Volume: calculated and measured

Ir2ZnB2 (I4/mmm). Measurements give 11.08 Å³/atom (diffraction). Calculations give 10.86 Å³/atom with revTPSS, 11.1 Å³/atom with r2SCAN meta-GGA, 11.39 Å³/atom with PET-OMat-S (machine-learned potential), 11.01 Å³/atom with DFT (PBEsol) and 11.37 Å³/atom with DFT (PBE).

C8H12I2Se (C2/c). In the lab it is 11.67 Å³/atom (143 K, diffraction). Calculations give 11.44 Å³/atom with r²SCAN+rVV10.

CsAl3P6O20 (Aea2). In the lab it is 13.50 Å³/atom (diffraction). Calculations give 13.66 Å³/atom with r2SCAN meta-GGA.

C22H8F8I4 (P-1). Experiment gives 14.97 Å³/atom (296 K, diffraction). Calculations give 13.77 Å³/atom with r²SCAN+rVV10.